r2SCAN+rVV10 run on TaNb3Pt2Si4 (No. 8), fixed TaNb3Ni2Si4 cell finished: density of states within about 0.2 eV of the Fermi energy = 0.281 states/eV per atom
optPBE-vdW run on SnCu3O4 (Pc) (remark: doubtful: it includes the strain energy of another functional's geometry) finished: formation energy = -0.8 eV atom⁻¹
PBEsol run on Mn3Ir (I4/mmm), +2.4% biaxial strain in the (001) plane, other dimensions held finished: mean nearest-neighbor separation = 2.531 angstrom, shortest Ir–neighbor distance in the first coordination shell = 2.553 angstrom, distance from iridium to the furthest atom in its first coordination sphere = 2.588 angstrom
r2SCAN run on C4H12Br4FeP (F-43m) finished: max. atomic spin moment ms = 3.836 μ_B
rev-vdW-DF2 run on Pd5SnTe2 (No. 139), (001)-plane biaxial strain: -2% finished: cell volume per atom = 19 Å³ per atom
optB86b-vdW run on MoRh5 (No. 65) finished: density of states within about 0.2 eV of the Fermi energy = 0.828 states/eV per atom
SCAN run on ScAl3BN5 (No. 8) (remark: doubtful: it includes the strain energy of another functional's geometry) finished: formation energy = -1.4 eV atom⁻¹
r2SCAN run on IrNiSi (No. 129), under 3 GPa pressure finished: unit cell dimension a = 3.496 angstrom, unit-cell parameter c = 5.964 angstrom, crystal density = 12.71 g/cm3, mean nearest-neighbor separation = 2.322 angstrom, shortest Ni–neighbor distance in the first coordination shell = 2.312 angstrom, distance from nickel to the furthest atom in its first coordination sphere = 2.739 angstrom
HISS run on Mn3Si (No. 223) finished: spin polarization P close to the Fermi level = 30.42 %, max. atomic spin moment ms = 4.208 μ_B; vs experiment: Mn3Si (D0_3, Fm-3m): ordered moment = 1.72 μB (for Mn, 4.2 K, C site)
r2SCAN run on RuIrNi2Al4 (Pmm2), +1.5% biaxial strain in the (001) plane finished: strain energy per atom = 6.691 meV per atom, average in-plane stress (tensile positive) = 5.519 GPa
r2SCAN run on RhSb2 (P21/c), +2.4% uniaxial strain along [100] finished: unit cell dimension a = 6.816 angstrom, cell parameter along the b axis = 6.578 angstrom, unit-cell parameter c = 6.746 angstrom, crystal density = 8.566 g/cm3, mean nearest-neighbor separation = 2.632 angstrom, shortest Sb–neighbor distance in the first coordination shell = 2.605 angstrom; vs experiment: RhSb2 (P21/c): a = 6.616, b = 6.56, c = 6.686 Å (powder, on the paper's own axes); unstrained RhSb2 (P21/c): density = 8.89 g/cm³ (X-ray density)
MACE-MPA-0+D3(BJ) (machine-learned potential) run on MoSe2 (P-6m2), at 4 GPa finished: cell volume per atom = 19 Å³ per atom
PET-OMAD-S (machine-learned potential) run on Sc2O3 (No. 61), (100)-plane biaxial strain: +2.4% finished: strain energy per atom = 11.70 meV per atom, average in-plane stress (tensile positive) = 6.686 GPa
PBEsol run on ordered Hf0.5Ti0.5O2 (No. 113), (001)-plane biaxial strain: +0.8% finished: unit cell dimension a = 4.741 angstrom, unit-cell parameter c = 6.120 angstrom, crystal density = 7.010 g/cm3, mean nearest-neighbor separation = 1.970 angstrom, shortest Ti–neighbor distance in the first coordination shell = 1.937 angstrom, distance from titanium to the furthest atom in its first coordination sphere = 2.025 angstrom; vs experiment: unstrained Hf0.5Ti0.5O2 (Pbcn): density = 7.21 g/cm³
r2SCAN run on Co5NiCu (No. 107) finished: density of states within about 0.2 eV of the Fermi energy = 0.762 states/eV per atom, spin polarization P close to the Fermi level = -67.76 %, max. atomic spin moment ms = 1.902 μ_B
r2SCAN+rVV10 run on CoPtNi6 (No. 187) finished: density of states within about 0.2 eV of the Fermi energy = 1.418 states/eV per atom, spin polarization P close to the Fermi level = -78.97 %, max. atomic spin moment ms = 2.097 μ_B
PET-OMat-S (machine-learned potential) run on BaPb3 (No. 166), biaxially strained by +1.6% in the (0001) plane, cell otherwise fixed finished: strain energy per atom = 3.475 meV per atom, average in-plane stress (tensile positive) = 0.905 GPa
MACE-MPA-0 (machine-learned potential) run on Y2Ag2ZrSnS8 (No. 12) finished: Voigt–Reuss–Hill shear modulus = 21.43 GPa, Young's modulus (Voigt–Reuss–Hill average) = 57.14 GPa, νH = 0.333, polycrystalline longitudinal sound velocity = 4.515 km/s, polycrystalline transverse sound velocity = 2.259 km/s, θD from elastic constants = 260.5 K
MACE-MPA-0 (machine-learned potential) run on PtAl2SnO6 (No. 146) finished: cell volume per atom = 11 Å³ per atom
PET-OMat-S (machine-learned potential) run on Nb3VPt4Si4 (No. 6) (remark: without LO-TO splitting) finished: highest optical phonon frequency at Γ = 426 cm-1
optB88-vdW run on Pb2Ti4O9F2 (No. 12), (010)-plane biaxial strain: +1% finished: calculated minimum direct energy gap = 2.606 eV
MACE-MPA-0 (machine-learned potential) run on Sr2PbS3 (No. 71) finished: θD from elastic constants = 268.2 K
mBEEF run on Pd2TeSeO6 (No. 8), ε_[010] = -1%, uniaxial finished: directional harmonic mean hole mass ⟨1/mh*⟩⁻¹ = 2.289 m_e
r2SCAN run on ScRu2BP (No. 63) (remark: without LO-TO splitting) finished: highest optical phonon frequency at Γ = 906 cm-1
r2SCAN run on LaGaN2 (No. 152) finished: electron band mass = 0.92 m_e
PBEsol run on Au4CoSn2S7 (No. 5) (remark: not the ground state) finished: magnetization M = 0.2 μ_B/atom
HSE06 run on La2SbSe (No. 166) finished: calculated electronic band gap = 0.0 eV
LDA run on Sr4Bi2S (I4/mmm) finished: calculated electronic band gap = 0.3 eV
r2SCAN+rVV10 run on Sc2CuInO5 (No. 156) finished: cell volume per atom = 12 Å³ per atom
r2SCAN+rVV10 run on Hf2VS2Se4 (No. 164) finished: density of states within about 0.2 eV of the Fermi energy = 0.239 states/eV per atom, spin polarization P close to the Fermi level = 77.18 %, max. atomic spin moment ms = 1.425 μ_B
PBEsol run on LaRhPdSbAs (P4/nmm), -1.5% biaxial strain in the (001) plane (remark: doubtful) finished: density of states within about 0.2 eV of the Fermi energy = 0.429 states/eV per atom
PBEsol run on Ba2CuP2 (No. 36) finished: density of states within about 0.2 eV of the Fermi energy = 0.615 states/eV per atom